Computed values

When ordered Ge0.125Si0.875 [P-4m2] (-4.5% [001] uniaxial strain, lateral dimensions fixed) is calculated with r2SCAN+rVV10, the total energy per atom referenced to zero strain is 21.53 meV atom⁻¹ and the uniaxial stress (tension positive) is -7.718 GPa.

When BaGaSr [F-43m] is calculated with AM05, the average DOS within approximately ±0.2 eV of the Fermi level is 1.187 states/eV per atom and the ⟨v_F⟩ is 2.642 10⁵ m/s.

We ran PBEsol on Ir2LiZr [P4/mmm] (at the lattice parameters of ZrIr2Zn) and found that its average DOS within approximately ±0.2 eV of the Fermi level is 0.588 states/eV per atom, its directionally averaged bare plasma frequency is 5.225 eV, its ab-plane unscreened plasma frequency is 5.861 eV, its bare c-axis plasma frequency ω_p,c is 3.634 eV, its directionally averaged resistivity–mean free path product is 10.50 10⁻¹⁶ Ω m² and its (ρλ)_ab is 8.334 10⁻¹⁶ Ω m².

When scheelite GeHfO4 (+2.4% uniaxial deformation along [100]) is calculated with PBEsol (remark: without LO-TO splitting), the highest Γ-point phonon frequency is 760 1/cm.

When CuSnTe2 [R-3m] is calculated with PBEsol (remark: without LO-TO splitting), the highest Γ-point phonon frequency is 142 1/cm.

When NaBiHf2O6 [Imm2] (-2% uniaxial strain along [001]) is calculated with GW (G₀W₀@r2SCAN), the calculated minimum direct band gap is 4.545 eV.

When pyrite-type SnO2 [Pa-3] (-0.5% uniaxial strain along [111]) is calculated with rigid-ion Morse (force field), the total energy per atom referenced to zero strain is 0.275 meV atom⁻¹ and the uniaxial stress (tension positive) is -1.576 GPa.

We ran HSE06 on MgMnC2O6 [R-3] (-1.5% biaxial strain in the (10-10) plane) and found that its calculated energy band gap is 5.44 eV.

Measurements on Ga2Se3 (Cc) find a volume of 24.56 Å³/atom (diffraction). We ran LDA on Ga2Se3 [Cm] and found that its volume per atom is 26.0 Å³ per atom.

When AsBaBiO6Sr [R3] is calculated with SCAN, the calculated minimum direct band gap is 2.950 eV.

When AlBrH [Immm] is calculated with r2SCAN (remark: doubtful: it relaxed to a cell whose proportions differ from the given one's by over 8%; without LO-TO splitting), the highest Γ-point phonon frequency is 4408 1/cm.

When P2W [Cmc21] is calculated with r2SCAN+SOC, the average DOS within approximately ±0.2 eV of the Fermi level is 0.170 states/eV per atom.

When ordered Mg0.5Cd0.5S [R3m] is calculated with PET-MAD-S 1.6+D3(BJ) (machine-learned potential), the volume per atom is 23.6 Å³ per atom.

When CGeHfZr [P-6m2] is calculated with MACE-MPA-0 (machine-learned potential), the polycrystalline shear modulus in the Voigt-Reuss-Hill approximation is 87.53 GPa, the Young's modulus (Voigt–Reuss–Hill average) is 222.8 GPa, the elastic constant C11 is 273.5 GPa, the elastic constant C12 is 112.9 GPa, the elastic constant C13 is 111.0 GPa and the elastic constant C33 is 253.1 GPa.

We ran PBEsol on AgAu2ISe3Te [Cm] (-1.5% uniaxial deformation along [001]) (remark: without LO-TO splitting) and found that its highest Γ-point phonon frequency is 213 1/cm.

We ran HSE06 on SiGe3S4Se4 [P1] and found that its heat of formation is -0.41 eV/atom.